DFT results

Calculations on cubic NiCu2 (Fm-3m) with MACE-MPA-0 (machine-learned potential) yield a volume per atom of 14.1 Å^3/atom.
Calculations on monoclinic MgZn2O3 (Cm) ((001) in-plane biaxial strain of -0.8%) with rigid-ion Morse (force field) yield a volume per atom of 11.7 Å^3/atom.
With PET-MAD-S 1.6 (machine-learned potential), we obtain for Li2CuAlN2 (Pmn21) a volume per atom of 9.3 Å^3/atom.
Calculations on monoclinic YScSi2O7 (C2/m) with MACE-MPA-0 (machine-learned potential) yield a volume per atom of 12.6 Å^3/atom.
Calculations on cubic Li2AgAl (F-43m) with DFT-LDA yield a volume per atom of 14.5 Å^3/atom. When it is measured, the volume is 16.00 Å³/atom (diffraction).
Calculations on orthorhombic Mo3C (Pnma) with r²SCAN yield a volume per atom of 12.8 Å^3/atom.
Calculations on C15 NaAu2 with r²SCAN yield a volume per atom of 20.5 Å^3/atom. As measured, NaAu2 (Fd-3m) has a volume of 20.16 Å³/atom (diffraction).
With GGA-PBE, we obtain for Fe3Pt6Ni2Ag (C2/m) a volume per atom of 14.3 Å^3/atom.